{"compound": "Sr4Ca4Mn5Fe3O24", "space_group": "P1", "method": "r²SCAN+U", "atomic volume [Å3/atom]": 10.8}
{"compound": "orthorhombic C2SiZr4", "space_group": "Cmcm, #63", "method": "r2SCAN", "atomic volume [Å3/atom]": 16.2}
{"compound": "tetragonal lanthanum ferrite", "space_group": "P4mm, #99", "method": "r²SCAN+U", "atomic volume [Å3/atom]": 12.1, "lab value": "LaFeO3 (Pnma): volume = 12.14 Å³/atom (275 K, diffraction)"}
{"compound": "Yb3Re2O10", "space_group": "C2/m", "method": "r2SCAN", "atomic volume [Å3/atom]": 12.0}
{"compound": "orthorhombic Co3LaSi2", "space_group": "Imma, #74", "method": "r2SCAN", "atomic volume [Å3/atom]": 14.1}
{"compound": "rhombohedral Ag2LaZn9", "space_group": "R-3m, #166", "method": "r2SCAN", "atomic volume [Å3/atom]": 16.4}
{"compound": "orthorhombic O7SbSc3", "space_group": "C2221, #20", "method": "r2SCAN", "atomic volume [Å3/atom]": 11.5}
{"compound": "orthorhombic AlCu2Zn3", "space_group": "Fddd, #70", "method": "r2SCAN", "atomic volume [Å3/atom]": 13.1}
{"compound": "orthorhombic Ca7N6Ru", "space_group": "Pbcn, #60", "method": "r2SCAN", "atomic volume [Å3/atom]": 16.0}
{"compound": "Cs2VAs2", "space_group": "Ibam", "method": "r²SCAN+rVV10", "atomic volume [Å3/atom]": 35.2}
{"compound": "tetragonal C2WY2", "space_group": "P42/mnm, #136", "method": "r2SCAN", "atomic volume [Å3/atom]": 16.2}
{"compound": "cubic P3SSc4", "space_group": "Pm-3m, #221", "method": "r2SCAN", "atomic volume [Å3/atom]": 18.5}